First-principles data

Crystal & Symmetry & Case & Functional & Calculated min. direct gap [eV] & observed \\
\hline
BaCaAg$_{2}$Te$_{2}$F$_{2}$ & P4mm, #99 & at the lattice parameters of BaSrAg$_{2}$Te$_{2}$F$_{2}$ & WC & 1.089 & - \\
ordered Cs$_{0.75}$K$_{0.25}$Au & Pm$\bar{3}$m, #221 & - & DFT-HSE06 & 2.106 & - \\
ordered Sc$_{0.5}$Ga$_{0.5}$N & Cmmm, #65 & - & GW (G0W0 from HSE06) & 2.277 & - \\
full-Heusler TaFe$_{2}$Al & - & biaxially strained by +1.6% in the (110) plane & DFT-HSE06 & 1.551 & - \\
wurtzite CdO & - & - & DFT-r2SCAN & 0.180 & CdO (Fm-3m): smallest direct gap 2.3 eV (approximate) \\
orthorhombic MgSiN$_{2}$ & Pna2$_{1}$, #33 & - & vdW-DF-cx & 4.694 & MgSiN2 (Pna21): smallest direct gap 6.35 eV (film, optical transmittance) \\
Mg$_{2}$ZnHgS$_{4}$ & P$\bar{4}$2m, #111 & - & DFT-HSE06 & 2.752 & - \\
Na$_{2}$HgS$_{2}$ & I4/mmm, #139 & at the lattice parameters of Na$_{2}$HgSe$_{2}$ & DFT-HSE06 & 2.702 & - \\
rock-salt NaBr & Fm$\bar{3}$m, #225 & - & HSE06@PBE & 5.316 & band gap 7.5 eV (NaCl structure) \\
CaH$_{4}$S$_{2}$Br$_{2}$ & C2/m, #12 & - & DFT-PBEsol & 3.705 & - \\
wurtzite ZnTe & - & - & WC & 1.274 & ZnTe (P63mc): band gap 2.3 eV (nanostructure, micro-photoluminescence of single nanowires at room temperature) \\
roquesite (CuInS$_{2}$) & - & biaxially strained by -1.5% in the (001) plane & HSEsol & 1.091 & unstrained CuInS2 (chalcopyrite, I-42d): band gap 1.53 eV \\